A neutral Cu interstitial in HfTiO4 in Pmc21 (24-atom cell, from the pure elements) was studied in SevenNet-0 (machine-learned potential) (remark: doubtful), where its E_form equals 2.01 eV.
Within r2SCAN+D3(BJ), the (110) surface of Cs2YAgF6 in Fm-3m (6.6 Å film) is found to have a conduction band minimum below the vacuum level of 2.75 eV.
Within PBE, a (11-20) slab of BiSb3 in #160 (d_slab = 6.6 Å) is found to have an ionization energy of 4.34 eV.
Within HSE06, a (11-20) slab of Al2NP in #156 (d_slab = 3.5 Å) is found to have an ionization energy of 6.37 eV.
A (010) slab of LiCoF4 in #14 (d_slab = 4.8 Å) was studied in WC (remark: not the ground state), where its conduction band minimum below the vacuum level equals 7.35 eV.
A slab cut parallel to the (100) plane of CoPt2Ni3 (around 13 Å in thickness, indices relative to the ordered structure's axes) was studied in PBE+rVV10L, where its total magnetic moment per atom equals 0.79 μB/atom.
A (11-20) slab of ordered SrClBr0.5I0.5 in #160 (d_slab = 9.6 Å) was studied in PBE+D3, where its conduction band minimum below the vacuum level equals 2.84 eV.
tetragonal MoO2 was studied in PBE, where its cell parameter a equals 4.670 angstrom, its cell length c equals 3.200 angstrom, its ρ_calc equals 6.088 g cm⁻³, its average nearest-neighbor distance ⟨dNN⟩ equals 2.013 angstrom and its shortest interatomic contact equals 2.013 angstrom. In the lab, it shows a = 4.847, c = 2.814 Å (diffraction). In the lab, MoO2 (P21/c) shows a density of 6.534 g/cm³.